First-principles data

Q: What does PET-OMat-S (machine-learned potential) give for ScCo<sub>2</sub>Al<sub>5</sub> [I4/mmm] (remark: without LO-TO splitting)?
A: The ω<sub>max</sub>(Γ) is 365 cm^-1.

Q: What does DFT-r2SCAN give for CuCo<sub>3</sub>Al<sub>2</sub> [P4/mmm] (remark: doubtful: it relaxed to a cell whose proportions differ from the given one's by over 8%; without LO-TO splitting)?
A: The ω<sub>max</sub>(Γ) is 394 cm^-1.

Task: estimate the PET-MAD-S 1.6 (machine-learned potential) result for SbAlPAs [I4<sub>1</sub>md] (remark: without LO-TO splitting).
Answer: ω<sub>max</sub>(Γ) 259 cm^-1

Task: estimate the PET-OMAD-S (machine-learned potential) result for a 2D slab of zinc(II) chloride (ZnCl<sub>2</sub>) (remark: without LO-TO splitting).
Answer: ω<sub>max</sub>(Γ) 268 cm^-1

Q: What does MACE-MPA-0 (machine-learned potential) give for TaRuCoAl [Pmmm] (remark: without LO-TO splitting)?
A: The ω<sub>max</sub>(Γ) is 342 cm^-1.

Q: What does PET-OMat-S (machine-learned potential) give for MnFe<sub>3</sub>Sn<sub>4</sub> [R3] (remark: without LO-TO splitting)?
A: The ω<sub>max</sub>(Γ) is 227 cm^-1.

Q: What does SevenNet-l3i5+D3(BJ) (machine-learned potential) give for In<sub>4</sub>GaBN<sub>6</sub> [P3] (remark: without LO-TO splitting)?
A: The ω<sub>max</sub>(Γ) is 832 cm^-1.

Q: What does rVV10 give for C<sub>24</sub>H<sub>16</sub> [P2<sub>1</sub>] (remark: without LO-TO splitting)?
A: The ω<sub>max</sub>(Γ) is 3118 cm^-1.

Task: estimate the SevenNet-0+D3(BJ) (machine-learned potential) result for C<sub>12</sub>H<sub>32</sub>N<sub>2</sub>S<sub>9</sub> [C2] (remark: without LO-TO splitting).
Answer: ω<sub>max</sub>(Γ) 3198 cm^-1

Task: estimate the PET-OMat-S (machine-learned potential) result for ordered In<sub>0.875</sub>Ga<sub>0.125</sub>P<sub>0.25</sub>As<sub>0.75</sub> [Pmm2] (remark: without LO-TO splitting).
Answer: ω<sub>max</sub>(Γ) 298 cm^-1

Q: What does SevenNet-l3i5 (machine-learned potential) give for Y<sub>2</sub>Fe<sub>2</sub>In [Cmmm] (remark: without LO-TO splitting)?
A: The ω<sub>max</sub>(Γ) is 240 cm^-1.

Q: What does PET-MAD-S 1.6 (machine-learned potential) give for In<sub>5</sub>AlAs<sub>6</sub> [Pm] (remark: without LO-TO splitting)?
A: The ω<sub>max</sub>(Γ) is 339 cm^-1.

Task: estimate the rVV10 result for C<sub>10</sub>H<sub>6</sub>In<sub>2</sub>F<sub>4</sub>N<sub>4</sub> [C2/m] (remark: without LO-TO splitting).
Answer: ω<sub>max</sub>(Γ) 3257 cm^-1

Q: What does vdW-DF3-opt1 give for carbon bisulfide (CS<sub>2</sub>) [P4<sub>2</sub>/mnm] (at 2 GPa) (remark: without LO-TO splitting)?
A: The ω<sub>max</sub>(Γ) is 1495 cm^-1.
Experiment gives CS2 (Cmce) at ambient pressure a highest zone-centre phonon of 1530 cm⁻¹ (ATR infrared).

Q: What does DFT-PBEsol give for AgCrTe<sub>2</sub> [R-3m] (remark: without LO-TO splitting)?
A: The ω<sub>max</sub>(Γ) is 252 cm^-1.

Q: What does DFT-PBEsol give for LaIr<sub>3</sub>B [Pm-3m] (remark: without LO-TO splitting)?
A: The ω<sub>max</sub>(Γ) is 539 cm^-1.